First-principles data

When an isolated sheet of TiSeTe (uniaxially strained by +1% along a shortest lattice vector) is calculated with LDA, the theoretical bandgap energy is 0.00 eV.

When Ge2Pb5C (space group Pm) is calculated with GGA-PBEsol (remark: doubtful: it includes the strain energy of another functional's geometry), the ΔE_f is 0.52 eV atom⁻¹.

We ran LDA on ordered W0.25Mo0.75Te2 (space group P-6m2) and found that its theoretical lowest direct band-gap energy E_dir is 0.943 eV.

We ran PET-OMat-S (machine-learned potential) on niobium monophosphide (space group P-6m2) and found that its mean atomic volume is 16.2 Å3/atom.

When MgY2GeS6 (space group P-6m2) (pressure: 8 GPa) is calculated with r²SCAN, the theoretical bandgap energy is 0.00 eV.

When Sb2Ga3AlP6 (space group P1) is calculated with PET-OMat-S (machine-learned potential), the arithmetic mean of the Voigt and Reuss shear moduli is 33.38 GPa, the modulus of elasticity (Hill average) is 83.50 GPa, the Poisson's ratio (Voigt–Reuss–Hill average) is 0.251, the isotropic aggregate V_P is 4.924 km s⁻¹, the shear sound speed (polycrystalline) is 2.839 km s⁻¹ and the Debye temperature from elastic wave velocities is 333.7 K.

We ran MACE-MPA-0 (machine-learned potential) on cubic barium difluoride and found that its mean atomic volume is 20.9 Å3/atom. In experiments on it, the volume is 19.86 Å³/atom (diffraction).

When hafnium tin sulfide (HfSn3S8) (space group R-3m) (biaxially strained by +0.5% in the (0001) plane) is calculated with r²SCAN, the average electron effective mass is 0.41 m₀.

When silicon(IV) oxide (space group Fddd) (biaxially strained by +0.5% in the (001) plane) is calculated with GGA-PBEsol, the average electron effective mass is 0.52 m₀. Experiment gives SiO2 (amorphous) an electron mass of 0.5 m_e (film, tunnelling effective mass, thermally grown thin oxide, Fowler-Nordheim tunnelling).

We ran PET-OMAD-S (machine-learned potential) on wurtzite CdS (space group P63mc) (+1.2% uniaxial strain along [0001]) and found that its mean atomic volume is 24.9 Å3/atom. Experiment gives unstrained CdS (P63mc) a volume of 25.12 Å³/atom (diffraction).

We ran r²SCAN on FeTeS (space group Pmn2_1) ([001]–[100] shear strain: +4.5%) and found that its theoretical bandgap energy is 0.65 eV.

We ran SevenNet-l3i5 (machine-learned potential) on scandium indium aluminum oxide (ScIn2AlO6) (space group R3) and found that its mean atomic volume is 11.7 Å3/atom.

We ran PET-OMat-S+D3(BJ) (machine-learned potential) on GeSi2O6 (space group C222) (pressure: 6 GPa) and found that its mean atomic volume is 14.0 Å3/atom.

We ran GGA-PBEsol on ordered Mg0.5Zn0.5Te (space group P3m1) ((11-20)-plane biaxial strain: +4.5%, cell clamped out of plane) (remark: doubtful) and found that its ε(0) is 11.1.

When Fe7Ru (space group P-6m2) (at 16 GPa) is calculated with GGA-PBEsol, the average DOS within approximately ±0.2 eV of the Fermi level is 1.034 states/eV per atom.

We ran GGA-PBEsol on SnGe3Si2N8 (space group Pm) (biaxially strained by -1.6% in the (001) plane) and found that its a is 7.817 angstrom, its lattice parameter b is 3.028 angstrom, its c-axis lattice parameter is 8.100 angstrom, its density is 4.981 g/cm3, its average nearest-neighbor distance is 1.797 angstrom and its shortest Si–X distance (X in the first shell) is 1.738 angstrom.

When rutile palladium difluoride is calculated with GGA-PBEsol, the average DOS within approximately ±0.2 eV of the Fermi level is 0.805 states/eV per atom.

We ran LDA on ordered Cd0.5Zn0.5S (space group P3m1) and found that its theoretical bandgap energy is 1.16 eV.

When aluminum tantalum niobium oxide (Al2TaNbO8) (space group Cm) (biaxially strained by +1.5% in the (001) plane) is calculated with GGA-PBE (remark: doubtful), the harmonic mean of the directional hole effective masses is 3.123 m₀.

When ordered Ge0.75Si0.25O2 (space group P2) (+3% strain applied along the [100] axis) is calculated with GGA-PBE, the ε(0) is 15.3.

We ran MACE-MPA-0 (machine-learned potential) on BAl3As4 (space group Amm2) and found that its ΔE_f is -0.21 eV atom⁻¹.

We ran MACE-MPA-0 (machine-learned potential) on lutetium orthoniobate (space group P2_1) and found that its arithmetic mean of the Voigt and Reuss shear moduli is 79.91 GPa, its modulus of elasticity (Hill average) is 208.7 GPa, its Poisson's ratio (Voigt–Reuss–Hill average) is 0.306, its isotropic aggregate V_P is 6.114 km s⁻¹, its shear sound speed (polycrystalline) is 3.232 km s⁻¹ and its Debye temperature from elastic wave velocities is 469.7 K.

When Nb2CN (space group C2/m) is calculated with TPSS, the average DOS within approximately ±0.2 eV of the Fermi level is 0.353 states/eV per atom.

When Mg2Sn2STe3 (space group Pmmm) (+3% biaxial strain in the (001) plane) is calculated with GGA-PBEsol, the longest S bond length in the first coordination shell is 3.131 angstrom and the out-of-plane strain ε_⊥ for the (001) orientation is -2.010 %.